## CrTa [Pm3̄m, no. 221]
PBEsol results
remark: without LO-TO splitting
top optical phonon: 260 cm-1

## orthorhombic GdO₃Sc, under uniaxial strain of -3% in the [001] direction
rigid-ion Morse (force field) results
remark: without LO-TO splitting
top optical phonon: 747 cm-1
experimental value: unstrained GdO3Sc (Pnma): highest zone-centre phonon = 669 cm⁻¹ (single crystal, polarized Raman scattering at room temperature)

## SiN2 [Pa-3], -1.2% biaxial strain in the (001) plane
r2SCAN results
remark: without LO-TO splitting
top optical phonon: 1044 cm-1

## RbSTeY [R3m, no. 160], in the CsYSTe lattice
r2SCAN results
remark: without LO-TO splitting
top optical phonon: 230 cm-1

## GaIrRuV [F4̄3m, no. 216], under 4.5 GPa
PBEsol results
remark: without LO-TO splitting
top optical phonon: 232 cm-1

## AsGa₂Ti₆ [P6̄2m, no. 189]
PET-OMAD-S (machine-learned potential) results
remark: without LO-TO splitting
top optical phonon: 315 cm-1

## IrLi₃O₄ [Cmmm, no. 65]
r2SCAN results
remark: not the ground state; without LO-TO splitting
top optical phonon: 714 cm-1

## O₆PbSc₂Sn [R3, no. 146], (0001) in-plane biaxial strain of +3%, no out-of-plane cell relaxation
SevenNet-l3i5 (machine-learned potential) results
remark: without LO-TO splitting
top optical phonon: 573 cm-1